Calculations on NbOCl₂Br in C2/m (pressure: 4 GPa) with DD-r2SCANH yield a computed band-gap energy of 3.55 eV.
Calculations on Cd₅HgSe₃Te₃ in P3m1 with r2SCAN yield a reciprocal of the direction-averaged inverse hole effective mass of 0.168 mₑ.
Calculations on Ba₂ZnSeO₆ in Fm3̄m (biaxially strained by +1.2% in the (001) plane) with PET-MAD-S 1.6+D3(BJ) (machine-learned potential) yield a minimum optical phonon frequency ω_min at the Γ point (imaginary modes negative) of 104.1 1/cm.
Calculations on AuGaSn in F-43m (on the lattice of NiGaSn) with PBEsol yield a DOS near E_F (about ±0.2 eV) of 0.250 states/eV per atom, an avg. Fermi velocity v_F of 10.88 10⁵ m/s, a Drude plasma energy ħω_p averaged over directions of 6.962 eV and a mean ρ_0 × λ over crystal directions of 12.13 10⁻¹⁶ Ω m².
With r2SCAN, we obtain for Cd5HgSe4Te2 in P3m1 (+4.5% uniaxial strain along [11-20], other dimensions held) (remark: without LO-TO splitting) a top zone-centre optical mode of 182 1/cm.
Calculations on SrMgHgN₂ in I4mm with PBEsol yield a minimum optical phonon frequency ω_min at the Γ point (imaginary modes negative) of -167.9 1/cm.
Calculations on Cu4SnSiS6 in Cm with optB86b-vdW yield a mean atomic volume of 18.9 Å³/atom.
With PBEsol, we obtain for Rb₅ClI₄ in Immm a mean atomic volume of 45.7 Å³/atom.
With OFR2, we obtain for TiZn₂Al in P4/mmm a formation energy from the elements of -0.34 eV per atom.
With r2SCAN, we obtain for LaAg₂Pt₃ in Cmmm a formation energy from the elements of -0.59 eV per atom.
Calculations on InAs in P4/nmm with vdW-DF-cx (remark: without LO-TO splitting) yield a top zone-centre optical mode of 176 1/cm. Experimentally, InAs (F-43m) has a highest zone-centre phonon of 217 cm⁻¹ (at room temperature, by Raman scattering).
With r2SCAN, we obtain for W₂CSi in Pmc2₁ (keeping the Ti₂CSi lattice) an average nearest-neighbor distance of 2.129 angstrom and a mean first-shell distance ⟨R⟩ for the W site of 2.565 angstrom.
Calculations on β-manganese monoboride with HSE06 yield a DOS near E_F (about ±0.2 eV) of 0.264 states/eV per atom, an electron spin polarization in an energy window around E_F of -22.82 % and a largest local magnetic moment (spin contribution) of 3.341 Bohr magnetons.
Calculations on herzenbergite (tin(II) sulfide) (+1% [001] uniaxial strain) with r2SCAN yield a minimum optical phonon frequency ω_min at the Γ point (imaginary modes negative) of 38.36 1/cm, a lattice thermal conductivity at 300 K, averaged over x, y and z of 2.690 W/mK and an isotropic average of the lattice thermal conductivity tensor at 300 K in the absence of isotopic disorder of 2.768 W/mK. As measured, unstrained SnS (Pnma) has a thermal conductivity of 3.03 W/(m K) (single crystal, 298 K, lattice part, before Se alloying).
With HSE06, we obtain for LaAuSn in F4̄3m a computed band-gap energy of 0.35 eV.
With SevenNet-l3i5 (machine-learned potential), we obtain for pyrochlore Lu2Zr2O7 in Fd-3m a mean atomic volume of 13.0 Å³/atom.
With MACE-MPA-0 (machine-learned potential), we obtain for La₄Pd₃O₈ in I4/mmm (biaxially strained by -0.8% in the (001) plane) a mean atomic volume of 14.9 Å³/atom.
With SevenNet-l3i5 (machine-learned potential), we obtain for BaPdGeSi₂ in I4mm a mean atomic volume of 21.2 Å³/atom.
Calculations on ruthenium disulphide in P4₂/mnm with r2SCAN (remark: without LO-TO splitting) yield a top zone-centre optical mode of 475 1/cm.
With r2SCAN-L, we obtain for YVSe4 in I41/a a mean atomic volume of 25.1 Å³/atom.
Calculations on Fe₂CuAl₃ in P4/mmm (-0.75% [110] uniaxial strain) with PBEsol yield a mean atomic volume of 11.8 Å³/atom.
With r2SCAN, we obtain for InAlS₃ in R3c (-4.5% [0001] uniaxial strain) a minimum optical phonon frequency ω_min at the Γ point (imaginary modes negative) of 90.32 1/cm, a lattice thermal conductivity at 300 K, averaged over x, y and z of 4.101 W/mK, a phonon thermal conductivity κ_ph in the plane normal to c at 300 K of 3.717 W/mK, a c-axis component of the lattice thermal conductivity tensor at 300 K of 4.869 W/mK and an isotropic average of the lattice thermal conductivity tensor at 300 K in the absence of isotopic disorder of 4.109 W/mK.
With HSE06, we obtain for ScYSe₃ in P2₁/m (keeping the ScBiSe₃ lattice) a computed band-gap energy of 2.04 eV.
With PBEsol, we obtain for titanium(IV) selenide in P2₁/c a max. Γ phonon freq. (computed cell) of 287.1 1/cm.
Calculations on TaNbAsSb in Pmm2 with PBEsol yield a G_VRH of 80.74 GPa, an isotropic Young's modulus in the Voigt–Reuss–Hill (VRH) scheme of 207.5 GPa, a Hill-averaged Poisson ratio of 0.285, a speed of sound (longitudinal, polycrystalline) of 5.101 km s⁻¹, a polycrystalline shear wave velocity of 2.796 km s⁻¹ and a Debye temperature from elastic constants of 348.4 K.
Calculations on Na₄Ta₃NbO₁₂ in Im3̄m with vdW-DF2 yield a mean atomic volume of 13.0 Å³/atom.
Calculations on HfWRuC in P-6m2 with PBEsol yield a second-order elastic constant C33 of 517.0 GPa, a second-order elastic constant C44 of 92.09 GPa, a Hill-averaged Poisson ratio of 0.305, a speed of sound (longitudinal, polycrystalline) of 5.395 km s⁻¹, a polycrystalline shear wave velocity of 2.859 km s⁻¹ and a Debye temperature from elastic constants of 398.9 K.
With GLLB-SC, we obtain for BaSr2CaSe4 in P2/m (remark: doubtful) an electron effective mass of 0.42 mₑ.
With r2SCAN, we obtain for MoCu₂ in P6/mmm (remark: without LO-TO splitting) a top zone-centre optical mode of 254 1/cm.
With DD-RSH-CAM, we obtain for B3 beryllium telluride a computed band-gap energy of 2.94 eV. Measurements on it find a band gap of 2.8 eV.
Calculations on CuPt₂Si in C2/m with r2SCAN-L yield a DOS near E_F (about ±0.2 eV) of 0.276 states/eV per atom.
Calculations on TiVCr₄ in F4̄3m (keeping the TiTaCr₄ lattice) with PBEsol yield a computed band-gap energy of 0.00 eV.